CdSnO₂ (cadmium tin oxide) in No. 129, in the unit cell of ZnSnO₂ by HSE06 => theoretical smallest valence-to-conduction band gap at the same k-point 1.148 eV
HfNb₄N₅ (hafnium niobium nitride) in No. 71 by PBE+SOC => theoretical electronic band gap 0.0 eV
AsMg₃P in No. 67, biaxially strained by -2% in the (100) plane by PBEsol => cell volume per atom 22 Å³/atom
scrutinyite-type O₂Sn by PBE => compression modulus 152 GPa; vs expt.: bulk modulus 199 GPa (powder, X-ray diffraction in a diamond anvil cell)
Cs₂RbCrF₇ (cesium rubidium chromium fluoride) in No. 65 by PBE+U => magnetic moment per atom 0.2 μB per atom
Zr8C3N5 in C2/m, C2/m order with 54% unlike pairs by WC (remark: doubtful: it includes the strain energy of another functional's geometry) => energy relative to the Cm ordering -9.676 meV per atom
AsLi₃O₄ in No. 31 by PBE => hole eff. mass (directional harmonic avg.) 2.977 m0
CuPt-ordered In₀.₅Ga₀.₅Sb, pressurized to 2 GPa by PBEsol (remark: without LO-TO splitting) => highest Γ-point phonon frequency 216 cm⁻¹
Hf₂N₂S in No. 164 by PBE => theoretical electronic band gap 1.0 eV
ordered Cd₀.₅Zn₀.₅S₀.₅Se₀.₅ in No. 160, in the unit cell of HgZnSSe by PET-OMAD-S (machine-learned potential) => compression modulus 58 GPa
Zn6SSe3Te2 in P3m1 by PET-OMat-S+D3(BJ) (machine-learned potential) => cell volume per atom 24 Å³/atom
ordered Ga₀.₈Al₀.₂As in No. 82 by PBEsol (remark: doubtful: it includes the strain energy of another functional's geometry) => ΔHf -0.3 eV per atom